With DFT (PBEsol), we obtain for CdBiS2Cl in Pnma (-3% biaxial strain in the (100) plane, other dimensions held) a mean nearest-neighbour distance of 2.589 Å, a shortest Cl–neighbor distance in the first coordination shell of 2.644 Å and a maximum first-shell bond length around chlorine of 2.644 Å. Calculations on monoclinic W₄S₃Se₅ in Cm, No. 8 (biaxial ε∥ = +1.5%, (100) plane) with PBE+D3(BJ) yield a maximum first-shell bond length around selenium of 2.546 Å and a strain along the (100) plane normal of -0.531 %. With DFT (PBE), we obtain for tetragonal Sn₃Ge in P-4m2, No. 115 (biaxial ε∥ = -2.4%, (001) plane) a computed electronic band gap of 0.00 eV. Calculations on rhombohedral Li₂TaNbO₆ in R-3, No. 148 ((0001) plane strained biaxially by +4.5%, remaining dimensions unchanged) with DFT (PBEsol) (remark: doubtful) yield a me* of 0.55 m_0. With GW (G0W0 from LDA), we obtain for tetragonal Mg₂SSe in P-4m2, No. 115 (biaxial ε∥ = -2%, (001) plane) a computed minimum vertical band gap of 4.061 eV. With RPBE, we obtain for scrutinyite-type tin dioxide (biaxial ε∥ = -2%, (010) plane) a computed minimum vertical band gap of 1.632 eV. Measurements on SnO2 (Pbcn) find a band gap of 3.74 eV (film, optical transmission). Calculations on α-quartz SiO2 in P3221 (+2% uniaxial strain along [0001]) with GLLB-SC yield a computed minimum vertical band gap of 10.00 eV. As measured, unstrained SiO2 (P42/mnm) has an optical gap of 8.75 eV (single crystal, 290 K, optical absorption threshold). Calculations on rhombohedral Mn₃SO₆ in R-3, No. 148 with DFT (PBE) (remark: not the ground state) yield a max. atomic spin moment ms of 4.442 μ_B.